* hexagonal SiC [P-6m2, no. 187]: r²SCAN N(E) within ~0.2 eV of EF 0.259 states/eV per atom, average electron speed at the Fermi level 11.47 10⁵ m/s, ΔE relative to Cm 1174 meV/atom
* tetragonal BaCaNb2O6 [P4/mmm, no. 123]: PBEsol (remark: doubtful) N(E) within ~0.2 eV of EF 0.244 states/eV per atom
* hcp Ni [P6_3/mmc, no. 194]: LAK N(E) within ~0.2 eV of EF 1.050 states/eV per atom, average electron speed at the Fermi level 3.440 10⁵ m/s, spin polarisation in the vicinity of the Fermi level -76.41 %, largest single-site spin moment (m_max) 0.764 Bohr magnetons [experimental value: Ni (Fm-3m): ordered moment 0.62 μB (for Ni, neutron scattering)]
* hexagonal Ba2PtAuAs2 [P-6m2, no. 187]: r²SCAN N(E) within ~0.2 eV of EF 0.294 states/eV per atom
* hexagonal Be [P6_3/mmc, no. 194]: AM05 N(E) within ~0.2 eV of EF 0.059 states/eV per atom
* trigonal ordered Sn1.5Si0.5C [P3m1, no. 156]: r²SCAN (remark: doubtful) N(E) within ~0.2 eV of EF 0.259 states/eV per atom
* Ni2As2S3Se3 [R3]: r²SCAN+rVV10 N(E) within ~0.2 eV of EF 0.714 states/eV per atom
* Ho2O2Te [P-3m1], on the lattice of Ho2O2Se: PBE (remark: doubtful) N(E) within ~0.2 eV of EF 5.433 states/eV per atom, spin polarisation in the vicinity of the Fermi level -98.20 %
* TaWN2 [P4/mmm]: optB88-vdW N(E) within ~0.2 eV of EF 0.559 states/eV per atom
* monoclinic ScTaAs2Cl2 [P2/m, no. 10]: LDA N(E) within ~0.2 eV of EF 0.417 states/eV per atom
* orthorhombic Ti2Nb2CN3 [Pmmm, no. 47], +2% biaxial strain parallel to (100): revTPSS (remark: doubtful: the k-mesh, or the interpolation on it, may be too coarse) N(E) within ~0.2 eV of EF 0.397 states/eV per atom
* monoclinic PtPd2NiSi4 [Pm, no. 6], uniaxial strain ∥ [010]: +2%: PBEsol N(E) within ~0.2 eV of EF 0.256 states/eV per atom, strain energy Es 1.690 meV/atom, uniaxial stress (+ tensile, − compressive) 2.100 GPa
* As2SeTe2 [C2/m], on the lattice of Sb2SeTe2: PBE+D3(BJ) (remark: doubtful) N(E) within ~0.2 eV of EF 0.121 states/eV per atom
* monoclinic ZrSnS2Se2 [Pm, no. 6]: LDA N(E) within ~0.2 eV of EF 0.202 states/eV per atom
* orthorhombic TaWSi4 [Cmmm, no. 65], uniaxial strain ∥ [001]: -0.75%: LDA N(E) within ~0.2 eV of EF 0.236 states/eV per atom
* fluorite-type NiSi2, uniaxially strained by +2% along [111], zero transverse strain: PBE N(E) within ~0.2 eV of EF 0.312 states/eV per atom, average electron speed at the Fermi level 6.772 10⁵ m/s, strain energy Es 3.932 meV/atom, uniaxial stress (+ tensile, − compressive) 4.571 GPa
* TaSnS3Se [P3m1]: PBEsol N(E) within ~0.2 eV of EF 0.337 states/eV per atom
* orthorhombic PtNi2 [Immm, no. 71], uniaxial strain ∥ [100]: -3%: r²SCAN N(E) within ~0.2 eV of EF 1.186 states/eV per atom, average electron speed at the Fermi level 3.180 10⁵ m/s, spin polarisation in the vicinity of the Fermi level -74.84 %, largest single-site spin moment (m_max) 0.814 Bohr magnetons
* L12 MnPt3 [Pm-3m, no. 221]: WC N(E) within ~0.2 eV of EF 0.809 states/eV per atom, average electron speed at the Fermi level 4.090 10⁵ m/s, spin polarisation in the vicinity of the Fermi level 29.51 %, largest single-site spin moment (m_max) 3.596 Bohr magnetons [experimental value: ordered moment 3.6 μB (Cu3Au type, for Mn, 77 K, atomically ordered)]
* NiAl [R-3m], -0.8% uniaxial strain along [1-100]: PBE N(E) within ~0.2 eV of EF 0.400 states/eV per atom, average electron speed at the Fermi level 6.296 10⁵ m/s
* B2 NiMn [Pm-3m, no. 221]: PBEsol N(E) within ~0.2 eV of EF 0.762 states/eV per atom, average electron speed at the Fermi level 3.286 10⁵ m/s, spin polarisation in the vicinity of the Fermi level -65.40 %, largest single-site spin moment (m_max) 3.496 Bohr magnetons
* orthorhombic Fe3Ni2 [Fmmm, no. 69], +1% biaxial strain parallel to (001): rSCAN N(E) within ~0.2 eV of EF 0.750 states/eV per atom, spin polarisation in the vicinity of the Fermi level -63.82 %, largest single-site spin moment (m_max) 2.774 Bohr magnetons [experimental value: unstrained Fe0.6Ni0.4 (alloy, Fm-3m): ordered moment 2.44 μB (polycrystal, for Fe, 298 K, disordered, neutron scattering)]
* Hg3SSeTe [Imm2]: PBE N(E) within ~0.2 eV of EF 0.450 states/eV per atom
* trigonal IrRh2 [P-3m1, no. 164], -2.4% biaxial strain parallel to (0001): PW91 N(E) within ~0.2 eV of EF 1.163 states/eV per atom
* rhombohedral AgCoAl [R3m, no. 160]: PBE N(E) within ~0.2 eV of EF 0.669 states/eV per atom, average electron speed at the Fermi level 3.317 10⁵ m/s, spin polarisation in the vicinity of the Fermi level -44.43 %, largest single-site spin moment (m_max) 1.245 Bohr magnetons
* hexagonal Co2PBr [P-6m2, no. 187], -1.5% biaxial strain parallel to (0001), zero out-of-plane strain: PBEsol (remark: doubtful) N(E) within ~0.2 eV of EF 0.448 states/eV per atom
* hexagonal ordered Ni2Ge0.5Si0.5 [P-6m2, no. 187]: r²SCAN N(E) within ~0.2 eV of EF 0.554 states/eV per atom
* VSnSe4, two-dimensional structure, in-plane εxx = εyy = +1.6%: PBE N(E) within ~0.2 eV of EF 0.465 states/eV per atom
* Ca2Mg2HfScGe4 [Amm2], +1.6% biaxial strain in the (001) plane: r²SCAN N(E) within ~0.2 eV of EF 0.322 states/eV per atom
* B19 WIr: PBE N(E) within ~0.2 eV of EF 0.606 states/eV per atom, average electron speed at the Fermi level 5.890 10⁵ m/s
* cubic IrSn2 [Fm-3m, no. 225]: PBEsol N(E) within ~0.2 eV of EF 0.428 states/eV per atom, average electron speed at the Fermi level 7.670 10⁵ m/s
* orthorhombic Mn2Cu2GeSb [Pmm2, no. 25]: PBEsol N(E) within ~0.2 eV of EF 0.618 states/eV per atom, spin polarisation in the vicinity of the Fermi level -3.92 %, largest single-site spin moment (m_max) 3.011 Bohr magnetons